First-principles data

| crystal | symmetry | case | expt. | theory | volume per atom [Å^3/atom] |
|---|---|---|---|---|---|
| MnPt₇ | I4/mmm | - | - | DFT (r2SCAN) | 15.2 |
| La2Al2SeS3 | Cm | - | - | DFT (PBEsol) | 22.1 |
| NbMoPd | P4/nmm | (001)-plane biaxial strain: +2% | - | DFT (r2SCAN) | 16.5 |
| zircon-type YVO₄ | - | - | volume = 13.28 Å³/atom (diffraction) | optB88-vdW | 13.5 |
| Mg₂Pb₃S₅ | R-3m | - | - | PET-OMat-S (machine-learned potential) | 23.2 |
| Au₂ZrP₂ | P-3m1 | - | - | HSE12s+SOC | 18.1 |
| MgCd₂SSe₂ | Immm | - | - | DFT (LDA) | 20.6 |
| ScInO₂ | P6₃/mmc | - | - | DFT (PBEsol) | 13.8 |